When monoclinic Bi₅SbTe₉ in Cm, no. 8 is calculated with PBE0@PBE, the theoretical electronic band gap is 1.21 eV.

We ran r²SCANh on rhombohedral BaTiO3 in R3m and found that its theoretical electronic band gap is 3.71 eV. Experiment gives BaTiO3 (P4mm) a band gap of 3.3 eV (n-type).

When the (10-10) surface of wurtzite ZnO in P63mc (11.4 Å film) is calculated with r²SCANh+D4, the theoretical electronic band gap is 2.12 eV. In experiments on bulk ZnO (P63mc), the band gap is 3.44 eV (0 K).

We ran vdW-DF-cx on a 2D sheet of rhombohedral InTe (indium(II) telluride) in R3m, no. 160 (3 layers thick) and found that its theoretical electronic band gap is 0.66 eV. Experiment gives InTe (P63/mmc) a band gap of 1.8 eV (film, 2 layers, scanning tunnelling spectroscopy).

When rutile hafnium(IV) oxide in P4₂/mnm, no. 136 is calculated with HSE06@PBE, the theoretical electronic band gap is 5.70 eV. When HfO2 (phase not stated) is measured, the band gap is 5.9 eV.

When a slab model of the (001) surface of MnP (manganese monophosphide) (thickness ~9 Å, As replacing the outermost P atoms) is calculated with LDA (VWN), the theoretical electronic band gap is 0.00 eV.

We ran PBEsol on the (101) surface of Ni2B in I4/mcm (8.0 Å film) and found that its theoretical electronic band gap is 0.00 eV. Experimentally, bulk Ni2B (I4/mcm) has a band gap of 0 eV (metallic, no gap).

We ran HSE06@PBE on a (111)-oriented surface of vacancy-ordered double perovskite cesium hexaiodotellurate(IV) (20.1 Å thick film) and found that its theoretical electronic band gap is 1.89 eV. When bulk Cs2TeI6 (Fm-3m) is measured, the optical gap is 1.52 eV (optical).

We ran HSE06 on triclinic SnGeSi₄ in P-1, no. 2 and found that its theoretical electronic band gap is 1.01 eV.

When CaHgP in P-62m is calculated with revPBE, the theoretical electronic band gap is 0.00 eV.

We ran LDA on the (11-20) surface of V2CO in R-3m (5.8 Å film) and found that its theoretical electronic band gap is 0.00 eV.

We ran PBE on tetragonal La₃YAl₈ in P-4m2, no. 115 and found that its theoretical electronic band gap is 0.00 eV.

We ran LDA on the hexagonal ordered Ge₀.₇₅Si₀.₂₅ (10-10) surface in P6₃mc, no. 186 (13.7 Å film with H-terminated surfaces) and found that its theoretical electronic band gap is 0.61 eV.

When a 2D sheet of monoclinic ordered SnS₁.₅Se₀.₅ in Cm, no. 8 (1 ML) is calculated with r2SCAN, the theoretical electronic band gap is 1.38 eV.

When monoclinic MgSiO₃ (magnesium metasilicate) in C2/m, no. 12 is calculated with HSE06@PBE, the theoretical electronic band gap is 6.49 eV. Experimentally, MgSiO3 (enstatite, Pbca) has a band gap of 8.8 eV (300 K, normal-incidence specular reflectance).

When the trigonal ordered In₀.₅Al₀.₅P₀.₅As₀.₅ (11-20) surface in P3m1, no. 156 (8.2 Å thick film) is calculated with PBE+D3(BJ), the theoretical electronic band gap is 1.66 eV.

When a (0001) film of Si3N4 (about 7 Å thick, with As for the outermost N) is calculated with PBEsol, the theoretical electronic band gap is 1.15 eV.

When the wurtzite-derived magnesium germanium nitride (010) surface (16.6 Å thick film) is calculated with PBE, the theoretical electronic band gap is 2.14 eV. Measurements on MgGeN2 (Pna21) find a band gap of 4.28 eV (film, optical transmittance).

When SnSiO4 in I41/amd is calculated with HSE06@PBE, the theoretical electronic band gap is 4.14 eV.

We ran HSE06 on TiO2 in Pnma and found that its theoretical electronic band gap is 4.71 eV. Experimentally, TiO2 (anatase, I41/amd) has a band gap of 3.2 eV.

When the rhombohedral HfTaCN (11-20) surface in R3m, no. 160 (6.3 Å thick film) is calculated with PBEsol, the theoretical electronic band gap is 0.00 eV.

When NiAs-type lanthanum monoiodide is calculated with r²SCAN+rVV10, the theoretical electronic band gap is 0.00 eV.

We ran PBE on orthorhombic ordered PdGe₀.₅Si₀.₅ in Pmma, no. 51 and found that its theoretical electronic band gap is 0.00 eV.

We ran PBE0 on Al4In2WO12 in P1 and found that its theoretical electronic band gap is 5.07 eV.